Computed values

ZrGe2 (No. 191)
functional: HSE06
DOS within ~0.2 eV of EF: 0.472 states/eV per atom
mean Fermi velocity ⟨vF⟩: 7.994 10⁵ m/s

MnCr2B4 (No. 71)
functional: r²SCAN
DOS within ~0.2 eV of EF: 0.500 states/eV per atom
spin polarization near the Fermi level: 21.50 %
highest spin magnetic moment among all atomic sites: 2.525 μB

TiRh (P4/mmm)
functional: HSE06
DOS within ~0.2 eV of EF: 0.883 states/eV per atom
mean Fermi velocity ⟨vF⟩: 4.308 10⁵ m/s
Hill shear modulus: 53.66 GPa
Hill-averaged Young's modulus: 148.6 GPa
elastic tensor component C11: 330.1 GPa
elastic tensor component C12: 143.4 GPa

V3NP (No. 140)
functional: HSE06
DOS within ~0.2 eV of EF: 0.579 states/eV per atom

Nb3W5 (No. 229), -3.6% biaxial strain in the (001) plane
functional: HSE06
DOS within ~0.2 eV of EF: 0.387 states/eV per atom
strain energy: 64.88 meV per atom
⟨σ∥⟩ (tension positive): -18.92 GPa

MnFeCoPd (No. 119)
functional: PBEsol+SOC
remark: not the ground state
DOS within ~0.2 eV of EF: 1.463 states/eV per atom
highest spin magnetic moment among all atomic sites: 2.190 μB
largest absolute orbital contribution to an atom's magnetic moment: 0.053 μB

Pt3Fe3Cu2 (No. 65), on the lattice of Ni3Fe3Cu2
functional: HSE06
DOS within ~0.2 eV of EF: 0.315 states/eV per atom
spin polarization near the Fermi level: -36.74 %
highest spin magnetic moment among all atomic sites: 3.422 μB

MgLa4Ag2Zn (No. 166)
functional: PBEsol+SOC
DOS within ~0.2 eV of EF: 1.186 states/eV per atom

SnPt2SSe5 (No. 156), +1% biaxial strain in the (0001) plane
functional: r²SCAN+D3(BJ)
DOS within ~0.2 eV of EF: 0.100 states/eV per atom
strain energy: 2.214 meV per atom
⟨σ∥⟩ (tension positive): 1.574 GPa

Nb6Cr (No. 12)
functional: PBEsol
DOS within ~0.2 eV of EF: 1.258 states/eV per atom

Hg2Mn3Se4Te (No. 44)
functional: PBEsol
DOS within ~0.2 eV of EF: 0.226 states/eV per atom
spin polarization near the Fermi level: -27.45 %
highest spin magnetic moment among all atomic sites: 4.317 μB

TaNbW2 (No. 225)
functional: PBEsol
DOS within ~0.2 eV of EF: 0.652 states/eV per atom
mean Fermi velocity ⟨vF⟩: 7.367 10⁵ m/s
Hill shear modulus: 83.77 GPa
Hill-averaged Young's modulus: 226.8 GPa
elastic tensor component C11: 401.6 GPa
elastic tensor component C12: 187.4 GPa

L12 Mn3Ge, +1.6% biaxial strain in the (111) plane, other dimensions held
functional: LAK
DOS within ~0.2 eV of EF: 0.993 states/eV per atom
mean Fermi velocity ⟨vF⟩: 3.161 10⁵ m/s
spin polarization near the Fermi level: -34.18 %
highest spin magnetic moment among all atomic sites: 3.509 μB
lab value: unstrained Mn3Ge (Pm-3m): ordered moment = 0.87 μB (powder, for Mn, saturation magnetisation per Mn)

Zr6FeSb2 (No. 189)
functional: HSE06
DOS within ~0.2 eV of EF: 0.569 states/eV per atom

BaSrCrSnO6 (No. 216), +3% biaxial strain in the (001) plane, other dimensions held
functional: MS0
DOS within ~0.2 eV of EF: 0.373 states/eV per atom
spin polarization near the Fermi level: 99.70 %
highest spin magnetic moment among all atomic sites: 2.114 μB

MnPdP (P4/nmm)
functional: PBEsol
DOS within ~0.2 eV of EF: 0.716 states/eV per atom
spin polarization near the Fermi level: -59.11 %
highest spin magnetic moment among all atomic sites: 2.274 μB
magnetocrystalline anisotropy energy (MAE, easy axis positive): -0.097 meV per atom
uniaxial magnetocrystalline anisotropy constant Ku (positive for easy axis): -1.171 MJ/m³
orbital magnetic moment of the most magnetic element: 0.008 μB